DFT results

r2SCAN+rVV10 predicts that ordered Zr0.5Ti0.5Te2 [P2/m] (remark: doubtful) has a density of states within about 0.2 eV of the Fermi level of 0.305 states/eV per atom. M08-HX gives ordered Cd0.6Hg0.4S [R3m] a calculated smallest direct gap of 3.356 eV. DFT-PBEsol predicts that AlO6ScZn3 [R3m] has a static dielectric constant of 12. DFT-HSE06 gives Al5As4Sb [R3m] (on the lattice of Ga5As4Sb) a calculated band gap of 1.2 eV. DFT-r2SCAN predicts that zinc-blende BeS [F-43m] has a density of 2.364 g/cm³, a mean distance to the nearest neighbour of 2.108 Å, a lattice constant a of 4.869 Å and a shortest distance from Be to another atom of 2.108 Å. Experimentally, it has a density of 2.37 g/cm³ (cubic, theoretical density) and a = 4.86 Å (sphalerite, powder). HSEsol gives Al2Co3Ge [P4/mmm] a calculated band gap of 0.0 eV. rev-vdW-DF2 gives O5Ta2 [Cmmm] (+1.8% [100]/[010] shear strain) an energy relative to the unstrained cell of -0.049 meV/atom and a shear stress of 0.119 GPa. r2SCAN+D3(BJ) gives AcBrMgSn [R-3m] (remark: without LO-TO splitting) a highest zone-center phonon frequency of 248 cm⁻¹. DFT-r2SCAN gives ordered MnAl0.25In0.75 [I4/mmm] a net magnetic moment of 1.8 μB per atom. r2SCAN+D3(BJ) predicts that GaNbO4 [Cmcm] (at the lattice parameters of LuNbO4) has a lowest optical phonon at the zone centre (negative if imaginary) of -179.4 cm⁻¹, a mean electronic relative permittivity of 3.689 and a long-wavelength refractive index (mean over directions) of 1.921. DFT-r2SCAN gives HfLu2N3 [P-3m1] a formation energy of -2.1 eV per atom. DFT-HSE06 gives half-Heusler GePdTi (+0.75% (110) biaxial strain) a volume of 17 Å³ per atom. In experiments on unstrained GePdTi (P-62m), the volume is 15.52 Å³/atom (293 K, diffraction). DFT-PBEsol gives AuIn2Ni [P4/mmm] (at 10 GPa) a density of states within about 0.2 eV of the Fermi level of 0.272 states/eV per atom and a mean Fermi velocity of 10.33 10⁵ m/s. SCAN+rVV10 predicts that AlGaNP [P3m1] (+4.5% axial strain in the [0001] direction) has a volume of 16 Å³ per atom. MACE-MPA-0 (machine-learned potential) gives AgBaSn [P6_3/mmc] a shear modulus (Hill average) of 14.61 GPa, a Young's modulus (Hill average) of 36.50 GPa, an elastic constant C11 of 51.79 GPa, an elastic constant C12 of 20.98 GPa, an elastic constant C13 of 17.10 GPa and an elastic constant C33 of 23.80 GPa. optB86b-vdW gives AgInTiZn [P4mm] a volume of 17 Å³ per atom. DFT (LDA) predicts that CoSi [Pnma] (-1.2% (001) biaxial strain) has a density of states within about 0.2 eV of the Fermi level of 0.525 states/eV per atom. DFT-r2SCAN predicts that NaNiO2 [P21/c] (+1.5% shear strain between [100] and [010]) has a net magnetic moment of 0.2 μB per atom. DFT-PBEsol gives BiCaI6K [P312] ((0001) biaxial strain, ε∥ = +1.6%, ε⊥ = 0) (remark: without LO-TO splitting) a highest zone-center phonon frequency of 174 cm⁻¹. WC predicts that LaO3Y [R-3] has a volume of 16 Å³ per atom. vdW-DF3-opt1 gives sphalerite (SZn) (+1.6% (110) biaxial strain) a volume of 20 Å³ per atom. When unstrained SZn (F-43m) is measured, the volume is 19.09 Å³/atom (diffraction). r2SCAN+D3(BJ) predicts that Hf2NbS4Se4Ta [C2/m] has a formation energy of -1.4 eV per atom. rVV10 gives LaAuSTe [R-3m] a volume of 29 Å³ per atom. DFT-r2SCAN gives CuInSn [P4/nmm] a volume of 21 Å³ per atom.